## tetragonal CaAl₂S₄ in No. 82
PET-OMat-S (machine-learned potential) results
remark: doubtful: it relaxed to a cell whose proportions differ from the given one's by over 8%
atomic volume: 24.0 Å3/atom

## fluorite-type PtAl2 in Fm-3m, at 4.5 GPa
AM05 results
atomic volume: 16.7 Å3/atom
lab value: PtAl2 (Fm-3m) at ambient pressure: volume = 17.20 Å³/atom (diffraction)

## CsCl-type MgLa
DFT (LDA) results
atomic volume: 28.8 Å3/atom
lab value: volume = 31.17 Å³/atom (diffraction)

## cubic Rb₂GeF₆
DFT-r2SCAN results
remark: doubtful
atomic volume: 17.0 Å3/atom
lab value: Rb2GeF6 (P63mc): volume = 16.35 Å³/atom (diffraction)

## B2 RuAl in No. 221, -2.25% biaxial strain in the (111) plane
DFT-r2SCAN results
atomic volume: 12.9 Å3/atom
lab value: unstrained RuAl (Pm-3m): volume = 13.39 Å³/atom (diffraction)

## hcp Ag in No. 194, +1% uniaxial strain along [1-100]
CHGNet 0.3.0 (machine-learned potential) results
atomic volume: 18.0 Å3/atom
lab value: unstrained Ag (P63/mmc): volume = 17.81 Å³/atom (diffraction)

## WAlN2 in P3m1
DFT-r2SCAN results
atomic volume: 11.1 Å3/atom

## orthorhombic PtRu₃ in No. 47
DFT-PBEsol results
atomic volume: 13.7 Å3/atom

## δ-WC, +1.2% uniaxial strain along [0001]
DFT-r2SCAN results
atomic volume: 10.5 Å3/atom
lab value: unstrained WC (P-6m2): volume = 10.38 Å³/atom (diffraction)

## trigonal TiHfCN in No. 156
DFT-PBEsol results
atomic volume: 10.8 Å3/atom

## trigonal ordered Ta₀.₅Nb₀.₅C in No. 164
DFT-r2SCAN results
atomic volume: 11.8 Å3/atom

## fluorite-type AuIn₂
WC results
atomic volume: 23.4 Å3/atom
lab value: volume = 22.91 Å³/atom (diffraction)

## VMo2B6 in R-3m
PET-OMAD-S (machine-learned potential) results
atomic volume: 8.3 Å3/atom

## rhombohedral Al₄C₃ in No. 166, at 2 GPa
DFT-PBEsol results
atomic volume: 11.4 Å3/atom
lab value: Al4C3 (R-3m) at ambient pressure: volume = 11.42 Å³/atom (diffraction)

## hexagonal TiSe in No. 187
DFT-PBEsol results
atomic volume: 16.5 Å3/atom
lab value: TiSe (P63/mmc): volume = 17.06 Å³/atom (diffraction)

## Ti in P6/mmm, at 12 GPa
DFT-r2SCAN results
atomic volume: 15.6 Å3/atom
lab value: Ti (P63/mmc) at ambient pressure: volume = 17.64 Å³/atom (diffraction)